* CdZn3S4 (P3m1), In substituting for Cd, 1 in 4: HSEsol calculated maximum bandgap in the neighbourhood of the Fermi energy 1.894 eV, calculated HOMO-LUMO gap 0.000 eV [observed: Cd0.25Zn0.75S (alloy, P63mc): band gap = 3.2 eV (film, optical absorption)]
* orthorhombic perovskite BaZrS3, neutral Zr-site vacancy, 40-atom simulation cell: HSE06@PBE calculated maximum bandgap in the neighbourhood of the Fermi energy 1.865 eV, calculated HOMO-LUMO gap 1.865 eV [observed: undoped BaZrS3 (distorted perovskite, Pnma): band gap = 1.7 eV (powder, photoluminescence and diffuse reflectance)]
* Al3P2As (P3m1), Ge on the Al site (next to 4 P), sublattice concentration 1/12: HSE06 (remark: doubtful) calculated maximum bandgap in the neighbourhood of the Fermi energy 1.183 eV, net spin magnetization integrated over the cell 0.500 Bohr magnetons, highest spin moment of any atom 0.011 Bohr magnetons
* In4Ga3AlN8 (Cm): HSE06 calculated maximum bandgap in the neighbourhood of the Fermi energy 1.699 eV, calculated HOMO-LUMO gap 1.699 eV
* Ge3Si3N8 (Cc), C on the N site (site 1 of 8), sublattice concentration 1/16: PBE calculated maximum bandgap in the neighbourhood of the Fermi energy 2.167 eV, calculated HOMO-LUMO gap 0.847 eV
* ilmenite-type LiNbO3: PBEsol calculated maximum bandgap in the neighbourhood of the Fermi energy 3.967 eV, calculated HOMO-LUMO gap 3.967 eV [observed: LiNbO3 (R3c): optical gap = 3.78 eV (single crystal, indirect, non-reduced crystal, optical absorption)]
* B2AlAsSb2 (P3m1), P on the As site, sublattice concentration 1/4: PBE0 calculated maximum bandgap in the neighbourhood of the Fermi energy 1.983 eV, calculated HOMO-LUMO gap 1.983 eV
* ScAl2N3 (P63mc), C substituting for N (next to 3 Al and 1 Sc), 16.7% C: revPBE calculated maximum bandgap in the neighbourhood of the Fermi energy 1.616 eV, calculated HOMO-LUMO gap 0.000 eV